Calculated properties

Crystal	Symmetry	Method	Average volume per atom [Å^3/atom]	experiment
KMnO4	Pnma	r²SCAN+rVV10	15.0	volume 16.20 Å³/atom (diffraction)